Within PBEsol, TiMoGeC3 (space group P3m1) (+0.8% biaxial strain in the (0001) plane) (remark: without LO-TO splitting) is found to have a highest Γ-point phonon frequency of 766 cm⁻¹.

Within GFN1-xTB (tight binding), Al5 As1 P4 (space group Imm2) (remark: without LO-TO splitting) is found to have a highest Γ-point phonon frequency of 411 cm⁻¹.

Within HISS, Cu2 S4 Si1 Sr1 (space group I-42m) (+1.2% biaxial strain in the (001) plane) (remark: without LO-TO splitting) is found to have a highest Γ-point phonon frequency of 545 cm⁻¹.

Within r2SCAN, calcium nitride (space group P-3m1) (remark: without LO-TO splitting) is found to have a highest Γ-point phonon frequency of 418 cm⁻¹.

Within r2SCAN, Al2 W1 Zn1 (space group I-4m2) (+1% biaxial strain in the (001) plane) (remark: without LO-TO splitting) is found to have a highest Γ-point phonon frequency of 350 cm⁻¹.

C4 Ca3 Fe4 La1 (space group I4mm) (-1.5% biaxial strain in the (100) plane, other dimensions held) was studied in SevenNet-0 (machine-learned potential) (remark: without LO-TO splitting), where its highest Γ-point phonon frequency equals 476 cm⁻¹.

Within r2SCAN, alpha-Sr<sub>2</sub>VO<sub>4</sub> (space group I4/mmm) (+0.8% biaxial strain in the (100) plane) (remark: without LO-TO splitting) is found to have a highest Γ-point phonon frequency of 572 cm⁻¹. When unstrained Sr2VO4 (tetragonal K2NiF4-type, I4/mmm) is measured, the highest zone-centre phonon is 612 cm⁻¹ (ceramic, 13 K, infrared reflectivity).

Within r2SCAN, Co1 Fe2 Ir6 Zr3 (space group C2/m) (remark: doubtful: the cell isn't fully relaxed; without LO-TO splitting) is found to have a highest Γ-point phonon frequency of 252 cm⁻¹.

Within r2SCAN, Br6 In2 K1 Y1 (space group R3) (remark: without LO-TO splitting) is found to have a highest Γ-point phonon frequency of 182 cm⁻¹.

Nb2 Ru1 Ti2 (space group R-3m) was studied in HISS (remark: without LO-TO splitting), where its highest Γ-point phonon frequency equals 278 cm⁻¹.

Within PBEsol+U, Mg2CdZnS4 (space group P-42m) (remark: without LO-TO splitting) is found to have a highest Γ-point phonon frequency of 346 cm⁻¹.

cubic perovskite BaMoO3 (space group Pm-3m) (-2% uniaxial strain along [111]) was studied in r2SCAN (remark: without LO-TO splitting), where its highest Γ-point phonon frequency equals 548 cm⁻¹.